Q: What does PBE0@PBE give for monoclinic ordered MgS0.25Se0.25Te0.5 in Pm, monoclinic?
A: The computed band gap Eg is 3.00 eV.

Task: estimate the HSE06@PBE result for a 2D sheet of NbWReS6 (remark: doubtful: the step to a band edge, which was taken from another method's bands, may not hold here).
Answer: computed band gap Eg 1.87 eV

Task: estimate the HSEsol result for CuCr2S4 in Fd-3m (at 1.5 GPa).
Answer: computed band gap Eg 0.00 eV
In the lab, CuCr2S4 (spinel, Fd-3m) at ambient pressure shows a band gap of 0 eV (metallic, no gap).

Task: estimate the DFT (PBE) result for orthorhombic ordered Hf0.5Zr0.5MoN2 in Pmm2, orthorhombic (+2% (001) biaxial strain).
Answer: computed band gap Eg 0.00 eV

Task: estimate the PW91 result for In2GaAlSbAs3 in Pmm2 (+2% uniaxial strain along [010]).
Answer: computed band gap Eg 0.00 eV

Q: What does DFT (PBE) give for hexagonal ordered Sc0.5In0.5N in P-6m2, hexagonal (uniaxially strained by +1.2% along [0001])?
A: The computed band gap Eg is 0.29 eV.

Task: estimate the DFT (PBEsol) result for SrIn2P2 in P63/mmc (-1.5% uniaxial strain along [0001]).
Answer: computed band gap Eg 0.19 eV

Task: estimate the DFT (PBE) result for tetragonal ordered Si0.5Ge2.5N4 in I-4, tetragonal (-2% (001) biaxial strain).
Answer: computed band gap Eg 2.20 eV

Task: estimate the DFT-LDA result for Sn2Zr2CGe3 in R3m.
Answer: computed band gap Eg 0.00 eV

Task: estimate the PBE+D3(BJ) result for BAlN2 in P-4m2 (-1% biaxial strain in the (001) plane).
Answer: computed band gap Eg 3.14 eV

Task: estimate the AM05 result for tetragonal CaMnCoP2 in I-4m2, tetragonal.
Answer: computed band gap Eg 0.00 eV

Task: estimate the revPBE result for TaP in P-6m2 (on the lattice of MoP).
Answer: computed band gap Eg 0.00 eV
Experimentally, unstrained TaP (I41md) has a band gap of 0 eV (metallic, no gap).

Q: What does SCAN give for Fe2Pt3CoNi2 in Pmm2?
A: The computed band gap Eg is 0.00 eV.

Q: What does HSE06 hybrid DFT give for trigonal ordered W0.5Mo0.5SeTe in P3m1, trigonal (-1.5% (0001) biaxial strain) (remark: doubtful: the k-points may have missed a band edge, or a crossing of bands)?
A: The computed band gap Eg is 1.07 eV.

Task: estimate the rSCAN result for fluorite-type cobalt disilicide (-0.5% (111) biaxial strain).
Answer: computed band gap Eg 0.00 eV

Q: What does DFT (PBE) give for orthorhombic RuPbS4 in Cmmm, orthorhombic (using the RuPtS4 cell parameters)?
A: The computed band gap Eg is 0.00 eV.

Task: estimate the DFT (PBEsol) result for rhombohedral NaSc2FeO6 in R-3, rhombohedral.
Answer: computed band gap Eg 0.82 eV

Task: estimate the HSE06 hybrid DFT result for orthorhombic VTa2NbO8 in Imm2, orthorhombic.
Answer: computed band gap Eg 0.00 eV

Task: estimate the revPBE result for orthorhombic Ge2N2O in Cmc21, orthorhombic (+2% (100) biaxial strain).
Answer: computed band gap Eg 2.48 eV

Q: What does DFT (PBEsol) give for orthorhombic NaTlZn2Cl6 in Pmm2, orthorhombic (under 5 GPa)?
A: The computed band gap Eg is 1.77 eV.

Q: What does HSE06@PBE give for tetragonal Rb2BaZnF6 in P4/mmm, tetragonal?
A: The computed band gap Eg is 5.94 eV.

Q: What does DFT-LDA give for trigonal germanium(IV) nitride in P31c, trigonal (under 4 GPa)?
A: The computed band gap Eg is 2.48 eV.

Q: What does DFT-LDA give for tetragonal TiAu4 in I4/m, tetragonal?
A: The computed band gap Eg is 0.00 eV.

Task: estimate the HSE06@PBE result for Sr2SnS4 in Ama2 (-2.4% biaxial strain in the (010) plane).
Answer: computed band gap Eg 3.59 eV

Task: estimate the DFT (PBE) result for 27R-silicon carbide.
Answer: computed band gap Eg 2.01 eV
In the lab, SiC (phase not stated) shows a band gap of 3.23 eV (one of several polytypes).

Task: estimate the AM05 result for trigonal Ti2VCu3 in P3m1, trigonal (under 8 GPa).
Answer: computed band gap Eg 0.00 eV

Q: What does rSCAN give for a 2D sheet of WNbS4?
A: The computed band gap Eg is 0.00 eV.

Task: estimate the PBE0@PBE result for Rb2TeI6 in Fm-3m.
Answer: computed band gap Eg 2.59 eV
In experiments on Rb2TeI6 (P4/mnc), the optical gap is 1.43 eV (optical).

Q: What does rev-vdW-DF2 give for hexagonal indium monosulfide in P63/mmc, hexagonal (initial structure: wurtzite)?
A: The computed band gap Eg is 0.00 eV.
In experiments on InS (orthorhombic, Pnnm), the band gap is 2.07 eV (4.2 K).

Q: What does PBE+rVV10L give for tetragonal KBiHf2O6 in P4/mmm, tetragonal?
A: The computed band gap Eg is 2.12 eV.

Task: estimate the HSE03 result for a 2D sheet of cobalt(II) chloride (uniaxial strain of -1.5% parallel to the shortest primitive vector).
Answer: computed band gap Eg 3.56 eV

Q: What does DFT-LDA give for ScAl3O6 in P-3m1 (-3% biaxial strain in the (0001) plane)?
A: The computed band gap Eg is 3.87 eV.